Calculated properties

Calculations on InZn8Y2Li (Pmmm) with PET-MAD-S 1.6 (machine-learned potential) yield a bulk modulus of 69 GPa.
Calculations on RuPbO4 (Cmmm) (at 8 gigapascals) with DFT-PBE yield a distance from lead to the furthest atom in its first coordination sphere of 2.192 Å and a change in cell volume of -5.287 %.
With PBE+D3(BJ), we obtain for InAlP2 (P-3m1) a computed E_gap of 0.00 eV. As measured, Al0.5In0.5P (alloy, F-43m) has a smallest direct gap of 2.69 eV (film, 5 K).
With PET-OMAD-S+D3(BJ) (machine-learned potential), we obtain for Te-I (uniaxial strain ∥ [11-20]: +1.6%) (remark: doubtful) a frequency of the lowest Γ-point optical mode (negative values denote imaginary frequencies) of 47.83 cm-1.
With DFT-PBE, we obtain for CdHg2Te3 (C2) (+1.5% uniaxial strain along [100]) a strain energy E_s of 0.537 meV per atom and an applied uniaxial stress (σ > 0 for tension) of 0.342 GPa.
With DFT (LDA), we obtain for Al2Zr6CO (C2/m) a heat of formation of -1.08 eV/atom.
With DFT-r2SCAN, we obtain for Zn2Mg2SeTe3 (Fmm2) (uniaxial strain ∥ [100]: -1%) a strain energy E_s of 0.522 meV per atom and an applied uniaxial stress (σ > 0 for tension) of -0.555 GPa.
Calculations on AlSb (Pa-3) with DFT (LDA) yield a Hill shear modulus of 35.12 GPa, a Hill-averaged Young's modulus of 87.19 GPa, a stiffness matrix element C11 of 100.3 GPa, a stiffness matrix element C12 of 34.11 GPa and a stiffness matrix element C44 of 36.54 GPa. As measured, AlSb (F-43m) has a shear modulus of 31.9 GPa. As measured, AlSb (zincblende, F-43m) has a Young's modulus of 79.4 GPa (isotropic polycrystal average).